* CaPd3 (P63/mmc), no spin: r2SCAN heat of formation -0.5 eV atom⁻¹
* LaCuPb (F-43m): r2SCAN heat of formation -0.6 eV atom⁻¹
* silicon containing 10^18.8 boron atoms per cm³ as grown in a 10^0 bar hydrogen ambient at 1200 °C: our DFT code (r2SCAN) log10 hole carrier concentration (cm-3) 18.80, acceptor level EA 0.0274 eV, chemical potential excess over saturation -0.489 eV
* YLiTe2 (P-3m1, no. 164), (10-13) surface: r2SCAN+rVV10 surface formation energy 0.5 J/m^2
* solid solution of 10 mol% CdTe in ZnTe, Li-doped at a level of 10^19.3 cm⁻³, after growth at 1000 °C with anion share 0.9: VASP (PBEsol) acceptor level EA 0.0452 eV, chemical potential excess over saturation -0.555 eV
* BiNaF4 (I41/amd, no. 141): r2SCAN calculated VBM–CBM gap 5.2 eV
* Ni2HfSi2 (I4/mmm, no. 139): r2SCAN crystallographic density Dx 8.77 g/cm³, ΔE vs. competing phases -7 meV/atom, cohesive energy 5.78 eV atom⁻¹, electronic DOS g(EF) 0.47 per eV per atom
* +0.5%-strained Rh/Ni1/Co3/Ag1 multilayer: spin-polarised PBEsol workfunction 4.68 eV
* Ba2N (R-3m, no. 166): vdW-DF3-opt2 V/N 34 Å^3/atom; vs measured: volume = 35.03 Å³/atom (293 K, diffraction)
* alpha-SnO (P4/nmm): r2SCAN magnetic moment per atom 0.0 μ_B/atom
* Ba2Rh3In (R-3m), (01-12) surface: r2SCAN surface formation energy 0.8 J/m^2
* TlBiP2O8 (I-4, no. 82): r2SCAN+rVV10 heat of formation -1.9 eV atom⁻¹
* Th3Si (Pm-3m), (221) surface: PBE surface formation energy 1.0 J/m^2
* antiperovskite AlCo3C: r2SCAN maximum on-site magnetic moment 0.99 Bohr magnetons, saturation magnetization 0.65 T, abs(P(EF)) 5 %, lowest energy among non-FM spin configurations, referenced to FM 19 meV per magnetic atom
* −1% strained Ag3Pd/Ag(111) surface at 150 °C: RPBE center of the d band -3.77 eV, minimum exchange energy with the second layer -0.22 eV
* Ge, doped with 10^20.15 cm⁻³ Ga, grown at 900 °C: VASP (PBEsol) (remark: an upper limit) log10 of the compensating charge density in e/cm³ 12
* TiN on nitride planes Al·Al·Ga·Al·Ga·Al·Ga·Al·Ga·Al on GaN at −2% strain, Al in channel plane 6: our DFT code (PBE) (remark: planes in order from the GaN) 2DEG density 1.42 10¹²/cm², average potential barrier height 1.34 eV, min. buckling of a nitride atomic layer 0.61 Å, depth of the 2DEG in the channel 21.4 Å, intersubband spacing 0.331 eV
* HfO2: polar orthorhombic HfO2 with 1 N, 1 Y and 1 H added, and 1 Hf and 1 O removed, in charge state −1, structure 5e8406: our DFT code (PBEsol) net change in energy since the start -1.01 eV
* AuCuBa (P63/mmc, no. 194): r2SCAN+rVV10 magnetic moment per atom 0.0 μ_B/atom
* HfMgSc (P-3m1, no. 164): r2SCAN magnetic moment per atom 0.0 μ_B/atom
* WS2, doped with 10^17.1 cm⁻³ Ta, grown at 600 °C with anion share 0.3: our DFT code (r2SCAN) (remark: in holes, at the solubility limit) common logarithm of the doping limit per cubic centimetre 20.43
* Pd3As (I-4, no. 82): r2SCAN crystallographic density Dx 10.69 g/cm³, ΔE vs. competing phases -23 meV/atom, cohesive energy 4.16 eV atom⁻¹, electronic DOS g(EF) 0.38 per eV per atom; vs measured: density = 10.88 g/cm³ (Fe3P type)
* NiScY (P-62m, no. 189): PBE heat of formation -0.3 eV atom⁻¹
* CuNF (P-3m1), (0001) surface: r2SCAN+D4 surface formation energy 0.1 J/m^2